Calculated properties

CrB-type CaSi in Cmcm, (001) surface, 9.7 Å film; PBE+rVV10L; electron work function 3.5 eV
NiCoMo₂ (110) surface in Pmmm, 6.5 Å slab; LDA; electron work function 5.4 eV
rutile-type iridium oxide (100) surface, 6.7 Å slab; GGA-PBEsol; electron work function 6.2 eV
palladium diselenide (010) surface in Pa3̄, 6.3 Å slab; optB86b-vdW; electron work function 5.3 eV; vs expt.: PdSe2 (puckered pentagonal layered, Pbca): work function 4.88 eV (film, 20 layers, Kelvin probe force microscopy)
Nb2AsP in Imm2, (010) surface, 6.8 Å film; GGA-PBE; electron work function 4.6 eV
BiInZnNi (112̄0) surface in P3m1, 8.6 Å slab; GGA-PBEsol; electron work function 4.3 eV
C49-titanium disilicide (001) surface, 5.3 Å slab; r²SCAN; electron work function 4.5 eV; vs expt.: TiSi2 (Fddd): work function 3.95 eV
WSiGe (010) surface in Cmmm, 11.9 Å slab; GGA-PBE; electron work function 4.4 eV
ordered TiSi₀.₅Ge₀.₅ (010) surface in C2/m, 5.4 Å slab; r2SCAN+SOC; electron work function 4.1 eV
NiAs-type chromium monotelluride (101̄0) surface in P6₃/mmc, 3.6 Å slab; GGA-PBE; electron work function 4.6 eV
orthorhombic platinum silicide (010) surface, 5.4 Å slab; RPBE; electron work function 4.7 eV; vs expt.: PtSi (Pnma): work function 5.4 eV (300 K)
aluminum nitride, neutral point defect N_Al in a sheet, cell size N_atoms = 32; LDA; electron work function 3.2 eV